Task: estimate the PBE+D3(BJ) result for 1T-HfSe2 (biaxial ε∥ = -1.5%, (0001) plane) (remark: without LO-TO splitting).
Answer: highest optical phonon frequency at Γ 226 1/cm

Q: What does PET-OMat-S (machine-learned potential) give for MnHgS2 (space group P-4m2) (remark: not the ground state)?
A: The VRH shear modulus G is 15.14 GPa, the aggregate Young's modulus Y (VRH) is 41.57 GPa, the elastic stiffness coefficient c11 is 81.46 GPa, the elastic stiffness coefficient c12 is 35.08 GPa, the elastic stiffness coefficient c13 is 48.57 GPa and the elastic stiffness coefficient c33 is 62.45 GPa.

Q: What does PBE+D3(BJ) give for V2WMoS8 (space group Pmm2, No. 25) (biaxial ε∥ = -1.5%, (010) plane)?
A: The computed VBM–CBM gap is 0.0 eV.

Q: What does PBE give for CsInTi2O6 (space group P4/mmm, No. 123) (at the lattice parameters of CsInHf2O6) (remark: doubtful: the gap is so narrow that the bands may be inverted)?
A: The me* is 0.28 mₑ.

Task: estimate the PBE result for HfMoNb2N4 (space group Pmm2, No. 25) (at the lattice parameters of HfZrNb2N4).
Answer: density of states N(E) averaged over approximately EF ± 0.2 eV 0.215 states/eV per atom

Task: estimate the LAK result for CoMnO2 (space group R-3m, No. 166).
Answer: density of states N(E) averaged over approximately EF ± 0.2 eV 1.040 states/eV per atom, mean carrier speed at the Fermi energy 0.778 10⁵ m/s, electron spin polarization in an energy window around EF 100 % and largest local spin magnetic moment μ_spin 4.421 μB

Q: What does PBEsol give for cubic SrF2 (space group Fm-3m, No. 225)?
A: The lowest zone-centre optic mode frequency (negative when imaginary) is 216.6 1/cm, the orientationally averaged electronic relative permittivity εr,∞ is 2.280, the orientationally averaged refractive index in the long-wavelength limit is 1.510 and the optical anisotropy Δn (ne − no) is 0.000.
In experiments on it, the electronic permittivity is 2.07 (on a single crystal) and the refractive index is 1.4367 (at 656.2 nm, 288 K).

Task: estimate the PBE+D4 result for InBSb2 (space group P-4m2) (+1% biaxial strain in the (100) plane).
Answer: volume per atom 26 Å³/atom

Q: What does LDA+U give for BiMnO3 (space group R3m, No. 160)?
A: The computed VBM–CBM gap is 0.0 eV.
Measurements on BiMnO3 (monoclinic distorted perovskite, C2/c) find a band gap of 0.9 eV (powder, soft X-ray emission and absorption).

Q: What does CHGNet 0.3.0 (machine-learned potential) give for Ag2CuSn (space group Pmn2_1, No. 31)?
A: The volume per atom is 18 Å³/atom.

Task: estimate the PBE result for HfZr2SiO8 (space group I-4) (on the lattice of HfZr2TiO8) (remark: doubtful).
Answer: me* 4.00 mₑ

Q: What does MACE-MPA-0+D3(BJ) (machine-learned potential) give for CaSrTi2O6 (space group P4/mmm, No. 123)?
A: The volume per atom is 12 Å³/atom.